A (010)-oriented surface of Y2Si3 (space group Cmcm) was studied in r2SCAN meta-GGA (remark: on (010), next to Si and Y), where its barrier to splitting gaseous N2 in r2SCAN equals 0.20 eV, its barrier to splitting adsorbed N2 in r2SCAN equals 0.93 eV, its transition-state energy for splitting N2 in r2SCAN equals 0.20 eV and its energy of N2's fragments side by side in r2SCAN equals -1.48 eV.
Within r2SCAN meta-GGA, a (100)-oriented surface of BeGa2SiN4 (space group Pna2_1) is found to have an ionization potential of 5.81 eV.
Ba2O(O2) (space group Pbcn) was studied in r2SCAN meta-GGA, where its density equals 5.72 g/cm³ and its cohesive energy equals 4.79 eV/atom.
Within r2SCAN meta-GGA, a (0001)-oriented surface of Y3Zr2Sn3 (space group P6_3/mcm) is found to have a surface energy of 1.26 J/m2.
Zr7MoN8 (space group Fm-3m) was studied in r2SCAN meta-GGA, where its bulk modulus equals 269 GPa.
magnesium ditantalate (space group Fddd) was studied in HSE06 hybrid DFT, where its calculated band gap equals 4.90 eV. In the lab, MgTa2O6 (P42/mnm) shows an optical gap of 4.28 eV (at an unstated temperature, from the absorption edge in transmission, on a single crystal).
Within r2SCAN meta-GGA, KNa3Al4Te6 (space group C2/m) is found to have a density of 3.69 g/cm³, an energy above competing phases of 9 meV/atom and a cohesive energy of 3.12 eV/atom.
Within the study of a defect (r2SCAN, along one configuration coordinate), P on the S site (P(S)) in tetragonal silicon(IV) sulfide is found to have a room-temperature width of the acceptor's emission band of 0.40 eV and a defect's Huang-Rhys factor of 6.8.
ZrTaSi (space group I4/mmm) was studied in r2SCAN meta-GGA, where its shear modulus equals 73.8 GPa and its Young's modulus equals 192 GPa.
Within r2SCAN meta-GGA, Ti3Co2Au2 (space group I4/mmm) (remark: the magnetic order is undecided) is found to have a magnetic moment of 0.42 μB/atom.
Within r2SCAN+U ΔSCF, scaled to measurement, Ca2Si5N8 (space group Cc) is found to have an estimated energy of Ce³⁺'s lowest 4f-5d absorption of 3.02 eV.
Li on the Mg site (Li(Mg)) in ordered MgSe0.5S0.5 (space group P-6m2) was studied in the study of a defect (r2SCAN, against HSE06's band edges, with one trapped carrier's self-interaction removed), where its defect's formation energy in mid-gap, under the growth that favours it equals -0.75 eV.
indium(II) sulfide (space group Pnnm) was studied in r2SCAN meta-GGA, where its volume equals 24.8 Å³/atom. Experimentally, it has a volume of 23.29 Å³/atom (diffraction).
chromium(III) borate (space group Pnma) was studied in r2SCAN+U, where its mean linear thermal expansion at 300 K in the full quasi-harmonic approximation by r2SCAN+U equals 4.6 10⁻⁶/K and its share of the positive part of the expansion at 300 K that modes with a negative Grüneisen parameter cancel, by r2SCAN+U equals 0.00 %. Experimentally, CrBO3 (R-3c) has a linear thermal expansion coefficient of 6 10⁻⁶/K (powder, 295 to 903 K, high-temperature X-ray diffraction).
Within r2SCAN meta-GGA, wurtzite-derived cadmium germanium nitride is found to have a binding energy of a hydrogen-like donor of 17.6 meV, an orbital radius of a hydrogen-like donor of 36.0 Å and a static permittivity that screens a point charge of 11.4.
Sn7Ge24MoTe32 (space group R3m) was studied in r2SCAN+rVV10, where its volume equals 28.4 Å³/atom.
Within r2SCAN meta-GGA, Nd2MgAg2 (space group P4/mbm) is found to have a volume of 26.2 Å³/atom.
Within RPBE, a (001)-oriented surface of W8ReAl2Si6 (space group I4mm) is found to have an adsorption energy of H by RPBE of -0.61 eV.
A (010)-oriented surface of K5SnO3 (space group C2/m) was studied in r2SCAN+rVV10, where its surface energy equals 0.26 J/m2.
Within HSE06 hybrid DFT, ScSbO4 (space group P2_1/c) is found to have a calculated band gap of 4.14 eV.
C15 HfMo2 was studied in r2SCAN meta-GGA, where its spin polarisation of the current, negative for the minority spin equals 0.00 %, its lowest plasma frequency of any direction equals 5.13 eV, its highest plasma frequency of any direction equals 5.13 eV, its resistivity times mean free path equals 12.1 10⁻¹⁶ Ω m², its resistivity times mean free path, along the best axis equals 12.1 10⁻¹⁶ Ω m² and its resistivity times mean free path, along the worst axis equals 12.1 10⁻¹⁶ Ω m².
Within r2SCAN meta-GGA, the (102) surface of AcWN3 (space group P4mm) is found to have a surface energy of 1.49 J/m2.
SrHgO2 (space group R-3m) was studied in r2SCAN meta-GGA, where its shear modulus equals 14 GPa and its Young's modulus equals 39 GPa.
A (11-21)-oriented surface of nickel monophosphide (space group P6_3/mmc) (non-spin-polarized) was studied in r2SCAN meta-GGA, where its work function equals 5.03 eV.
Within r2SCAN meta-GGA, Na26ScNb7O32 (space group P1) is found to have a voltage for the loosest Na atom of 0.64 V, a volume that the loosest Na atom takes up of 14.0 Å³, a binding energy of the loosest Na atom of 0.64 eV, a change of the cell's net moment with one Na atom removed of 1 μB and a voltage at which the first Na leaves of 0.64 V.
Mo3Ga2C (space group P4_132) was studied in r2SCAN meta-GGA, where its formation energy equals -0.07 eV/atom.
La4Ir11 (space group C2/m) was studied in r2SCAN meta-GGA, where its formation energy equals -0.55 eV/atom.
Within r2SCAN meta-GGA, LaNb3O9 (space group P63/m) is found to have a mean surface energy of the equilibrium shape of 0.41 J/m², a flatness of the equilibrium shape of 1, an elongation of the equilibrium shape of 2.05, a sphericity of the equilibrium shape of 0.86 and a formation energy of a 5 nm particle of -2.845 eV per atom.
Co5Ir (space group R-3m) was studied in r2SCAN meta-GGA, where its shear modulus equals 119 GPa and its Young's modulus equals 305 GPa.
Within r2SCAN meta-GGA, CsLaF4 (space group Pnma) is found to have a density of 5.31 g/cm³, an energy above competing phases of -11 meV/atom and a cohesive energy of 5.34 eV/atom.
Within r2SCAN meta-GGA, a (001)-oriented surface of YNiSi3 (space group Cmmm) (non-spin-polarized) is found to have a surface energy of 1.77 J/m2.
TlBa6Ru2Nb3O18 (space group P-3m1) (face: (0 0 1)) was studied in a learned potential, on slabs that it relaxed and DFT didn't, where its mean surface energy of the equilibrium shape, from slabs that a learned potential relaxed and DFT didn't equals 0.35 J/m², its share of the equilibrium shape on its main form of face, from slabs that a learned potential relaxed and DFT didn't equals 76 %, its flatness of the equilibrium shape, from slabs that a learned potential relaxed and DFT didn't equals 5.75, its elongation of the equilibrium shape, from slabs that a learned potential relaxed and DFT didn't equals 1, its sphericity of the equilibrium shape, from slabs that a learned potential relaxed and DFT didn't equals 0.57 and its share of the equilibrium shape on {001}, from slabs that a learned potential relaxed and DFT didn't equals 76 %.